- Mo4GaS8 (space group F-43m, #216): DFT-PBEsol N(E) within ~0.4 eV of EF 0.520 states/eV per atom
- CoTiRhSe4(010) slab (space group Cm, #8), thickness t = 7.0 Å: DFT-PBEsol largest on-site spin moment 0.000 Bohr magnetons
- D03 triiron silicide: MGGAC N(E) within ~0.4 eV of EF 0.709 states/eV per atom, spin polarization P close to the Fermi level -43.35 %, largest on-site spin moment 2.602 Bohr magnetons [observed: ordered moment 1.2 μB (for Fe)]
- Sr2Pt4NiSi3 (space group P-4m2, #115), Sn dopant on a Si site (5-fold site), 1 of 12 replaced: hybrid DFT (HSE06) N(E) within ~0.4 eV of EF 0.426 states/eV per atom